ilmenite MgTiO3 (-4.5% [0001] uniaxial strain) was studied in vdW-DF-cx, where its volume equals 10.1 Å³/atom. Measurements on unstrained MgTiO3 (R-3) find a volume of 10.25 Å³/atom (diffraction).
Within r²SCAN, orthorhombic ordered Sc0.25Al0.75N (space group Amm2) is found to have a highest zone-centre vibration of the computed cell of 818.0 cm⁻¹.